Benchmark for CsPb2Cl5 (I4/mcm)

Band gap: lab: 4.46 eV (optical gap, powder, diffuse reflectance onset); 4.27 eV (optical gap, from a direct Tauc plot, at an unstated temperature, by optical absorption, on a thin single-crystal plate) | calculated: PBEsol+D3 3.66 eV; HSE06@PBE 4.74 eV; DFT (LDA) 3.60 eV; SCAN 4.08 eV
Volume: lab: 30.19 Å³/atom (223 K, diffraction) | calculated: DFT (LDA) 27.53 Å³/atom; PET-OMat-S (machine-learned potential) 32.83 Å³/atom; PBEsol+D3 28.98 Å³/atom
Lattice constant c: lab: 14.698 Å (223 K, diffraction); 14.749 Å (tetragonal layered, single crystal, 300 K, single-crystal X-ray diffraction) | calculated: DFT (LDA) 14.09 Å